DFT results

Crystal  Space group  Case  observed  Method  Remark  Result
NbTi3C4  R-3m  P substituting for C (next to 6 Ti), 1 in 16  -  PET-OMat-S (machine-learned potential)  -  substitution energy E_sub 0.76 eV
VPtNi  Imm2  (010) surface, 7.3 Å film  -  PBEsol  doubtful: it includes the strain energy of another functional's geometry  surface energy 3.06 J/m2
BiSbSeTe2  R3m  sheet, 2 layers  -  LDA  doubtful  valence band maximum below the vacuum level 5.10 eV
monoclinic InO₇ScSi₂  C2  neutral Inᵢ defect, relative to the pure elements, supercell of 33 atoms  -  r²SCAN+rVV10  doubtful: it includes the strain energy of another functional's geometry  E_form 4.41 eV
TaMo5  Cmmm  (010) surface, 6.7 Å film  -  PW91  -  work function φ 4.41 eV
rhombohedral zinc silicon nitride (ZnSiN₂)  R3̄m  -  -  SevenNet-0+D3(BJ) (machine-learned potential)  -  cell volume per atom 8.6 A^3/atom
orthorhombic silica (SiO₂)  Pna2₁  -  SiO2 (P3221): volume = 12.56 Å³/atom (298 K, diffraction)  non-SCC DFTB (tight binding)  -  cell volume per atom 13.9 A^3/atom
trigonal HfSe₂Te₂Ti  P3m1  Nb_Ti defect, substitution level 1/4  -  PBE  doubtful  density of electronic states g(E) within roughly 0.4 eV on either side of the Fermi level 0.366 states/eV per atom
tetragonal AlHf₄Ni₄Sn  P4/m  -  -  PBE  -  density of electronic states g(E) within roughly 0.4 eV on either side of the Fermi level 0.555 states/eV per atom
trigonal AgLi  P3m1  neutral V_Ag defect (site 2 of 2), 36-atom supercell, Ag-rich conditions  -  r²SCAN+D4  -  E_form 0.99 eV
rhombohedral ZnIn2S4  R3m  -  a = 3.85, c = 37.06 Å (triply primitive hexagonal cell), density = 4.38 g/cm³ ((III)a layered polytype)  PBE+D3(BJ)  -  cell parameter a 3.883 Å; unit cell dimension c 36.50 Å; ρ_calc 4.423 g/cm3; avg. NN distance rNN 2.445 Å; mean interlayer d-spacing 12.17 Å
rhombohedral scandium oxide (Sc₂O₃)  R3̄c  -  Sc2O3 (Ia-3): volume = 11.92 Å³/atom (diffraction)  r2SCAN  -  cell volume per atom 11.7 A^3/atom
MgZn3O4  R3m  (11-20) surface, 8.1 Å film  -  PBEsol  -  electron affinity 4.16 eV
Ga3Al2As4Sb  R3m  -  -  PBEsol  -  computed band gap Eg 0.00 eV
Sn4SeS3  Pm  sheet, 2 layers  SnS0.75Se0.25 (alloy, orthorhombic, Pnma): smallest direct gap = 1.2 eV (film, UV-Vis transmission)  PBEsol  -  computed min. direct gap 0.904 eV
orthorhombic Si₆Ta₂Ti  C222  (001)-oriented surface, film 19.7 angstroms in thickness  -  vdW-DF2  -  work function φ 4.05 eV